Cd3S2Se in Imm2 was studied in r2SCAN meta-GGA, where its cell volume per atom equals 26.5 Å³/atom.
Within HSE06 hybrid DFT, ScHfTi4 in P-6 is found to have a cell volume per atom of 19.2 Å³/atom.
Within r2SCAN meta-GGA, Sr4Sn4As3P in Cm is found to have a cell volume per atom of 29.6 Å³/atom.
Experiment gives unstrained Si3N4 (P31c) a volume of 10.49 Å³/atom (diffraction). Within r2SCAN meta-GGA, α-Si3N4 (+1.5% biaxial strain in the (11-20) plane) is found to have a cell volume per atom of 10.7 Å³/atom.
Sr4PbTeSe4 in I4/m was studied in PET-OMAD-S (machine-learned potential), where its cell volume per atom equals 30.8 Å³/atom.
Within HSE06 hybrid DFT, La2Ir in P-3m1 is found to have a cell volume per atom of 35.9 Å³/atom.
SnTiTe4 in P2/m (at 1.5 GPa) was studied in HSE06+D3(BJ), where its cell volume per atom equals 26.9 Å³/atom.
Li2CaI4 in C2/m was studied in r2SCAN meta-GGA, where its cell volume per atom equals 37.0 Å³/atom.